DFT results

compound	symmetry	system	functional	volume per atom [Å³ per atom]	lab value
NpB2Si	R-3m, No. 166	-	DFT-LDA	14	-
Cs2RbInF6	Fm-3m	-	SOGGA	21	-
SrPd5Ga2	Immm	+2.4% biaxial strain in the (100) plane	DFT (PBEsol)	18	-
C4H16B5NO11	P1, No. 1	(001) plane strained biaxially by -1.5%	HSE06+D3	9	unstrained C4H16B5NO11 (P1): volume 9.50 Å³/atom (120 K, diffraction)
CH4N2O	P21212, No. 18	-	r2SCAN+D3(BJ)	8	-
SrNiS3	P63/mmc, No. 194	-	PET-MAD-S 1.6 (machine-learned potential)	20	-
BeCdZnSe3	Imm2, No. 44	-	mBEEF	23	-
C12H8AgN5O3	C2, No. 5	at 6 GPa	r2SCAN+D3(BJ)	9	C12H8AgN5O3 (C2) at ambient pressure: volume 11.46 Å³/atom (293 K, diffraction)
Pb3STeSe	C2/m, No. 12	-	r2SCANh	30	-
C7H5NO5	P-1, No. 2	(001) plane strained biaxially by +0.75%	r2SCAN+D3(BJ)-ATM	10	unstrained C7H5NO5 (P-1): volume 9.91 Å³/atom (120 K, diffraction)
BSiAsN4	R3, No. 146	-	PET-OMat-S (machine-learned potential)	13	-
Ta11W	Cmmm, No. 65	(001) plane strained biaxially by +1.5%	DFT (r2SCAN)	18	-
ZrSi2	Cmcm	-	SevenNet-l3i5 (machine-learned potential)	17	volume 16.79 Å³/atom (diffraction)
RbIn2TlSe4	P-6m2, No. 187	-	hybrid DFT (HSE06)	28	-
Cd2Sn2AsSb3	C2	-	SG4	32	-
SrO4	C2/c, No. 15	-	DFT (r2SCAN)	12	-
CaFeNiSi2	I-4m2, No. 119	-	DFT (r2SCAN)	15	-
Mg2CdAuZn4	Pm, No. 6	-	DFT (r2SCAN)	18	-
D03 Fe3Ge	-	+1% uniaxial deformation along [111]	MS2	12	unstrained Fe3Ge (P63/mmc): volume 12.21 Å³/atom (diffraction)
YTiPt6	P4/mmm, No. 123	-	HSE03	16	-
YNi2Pb	P63/mmc, No. 194	-	DFT (PBEsol)	18	-
Cu2In	C2/m, No. 12	-	DFT (PBEsol)	15	-
Rb2Sn3Te5	C2/m, No. 12	-	HISS	39	-
WNi5Al4	P4/mmm	-	hybrid DFT (HSE06)	12	-